Calculated properties

With r2SCAN meta-GGA, we obtain for Ba5Zn2(BO3)4F2 (space group C2/c, monoclinic) a me* of 0.61 mₑ.
Calculations on RbInH2 (space group Pnma, orthorhombic) with r2SCAN meta-GGA yield an energy spacing of the two uppermost valence bands of 0.00 eV.
Calculations on CeMnSi (space group P4/nmm, tetragonal) with r2SCAN meta-GGA yield a n(Ce 5d) per atom summed over filled states of 2.3, a DOS-weighted average of E − EF over occupied Ce 5d states of -2.12 eV, a n(Ce 4f) per atom summed over filled states of 1.1, a DOS-weighted average of E − EF over occupied Ce 4f states of -0.34 eV, a n(Mn 3d) per atom summed over filled states of 5.6 and a DOS-weighted average of E − EF over occupied Mn 3d states of -3.23 eV.
With r2SCAN+U, we obtain for Yb2Be2NiSi2O10 (space group P21/c) a density-of-states mass of conduction electrons of 22 mₑ, a CB effective density of states at 300 K of 2.6e+21 cm^-3, a CB1–CB2 separation within the CBM spin channel of 0.00 eV, a separation between Ec↑ and Ec↓ of 3.43 eV, an effective mass of holes of 9.5 mₑ and a m*_DOS,h of 5.6 mₑ.
With r2SCAN meta-GGA, we obtain for MgAl2Si6O16 (space group P1, triclinic) a non-SOC r2SCAN band gap of 5.51 eV.
Calculations on Mg3RhBi (space group Pmma) with r2SCAN meta-GGA yield a volume per atom of 21.7 Å^3/atom.
With r2SCAN+rVV10, we obtain for aluminum selenide (space group Cc, monoclinic) a dNN(Al–Se) of 2.31 Å.
Calculations on CuZnPtO4 (space group Imma) with r2SCAN meta-GGA yield an elastic stiffness constant C44 of 59.1 GPa, an elastic stiffness constant C55 of 47.2 GPa and an elastic stiffness constant C66 of 34.1 GPa.
With r2SCAN meta-GGA, we obtain for Ca8Cu2Al (space group C2/m, monoclinic) a reflectivity at 450 nm of 59 %, a reflectivity at 550 nm of 66 %, a reflectivity at 633 nm of 65 % and a reflectivity at 650 nm of 66 %.
With r2SCAN meta-GGA, we obtain for Zr2Ni14Si3 (space group R-3m, rhombohedral) a Zr-4d N(EF) per eV per Zr atom of 0.62, a Ni-3d N(EF) per eV per Ni atom of 0.70 and a Si-3p N(EF) per eV per Si atom of 0.32.
Calculations on Y5ScMg4 (space group P4/mmm) with r2SCAN meta-GGA yield a logarithmic derivative of the magnetic moment with respect to volume of 1.73 and a bulk modulus B of 43.6 GPa.
With r2SCAN meta-GGA, we obtain for LaTeF (space group P-6m2, hexagonal) a bulk elastic modulus of 74 GPa.
With r2SCAN+rVV10, we obtain for Na2CuSnSe4 (space group I-4, tetragonal) a mh* (ab plane) of 2.2 mₑ and an effective mass of holes in the c direction of 0.48 mₑ.
With r2SCAN+U, we obtain for Na2Mn3Cl8 (space group C2/m) a volume per atom of 24.3 Å^3/atom. When Na2Mn3Cl8 (R-3m) is measured, the volume is 24.19 Å³/atom (diffraction).
With r2SCAN meta-GGA, we obtain for Ti5Co6Al (space group Immm) a formation energy of -0.47 eV per atom.
With r2SCAN meta-GGA, we obtain for SrYNi2As2 (space group P-3m1, trigonal) an imaginary part of the dielectric constant due to interband transitions at 0.5 eV of 23, an imaginary part of the dielectric constant due to interband transitions at 0.75 eV of 25, an imaginary part of the dielectric constant due to interband transitions at 1 eV of 23, an imaginary part of the dielectric constant due to interband transitions at 1.25 eV of 14, an imaginary part of the dielectric constant due to interband transitions at 1.5 eV of 9.7 and an imaginary part of the dielectric constant due to interband transitions at 2 eV of 12.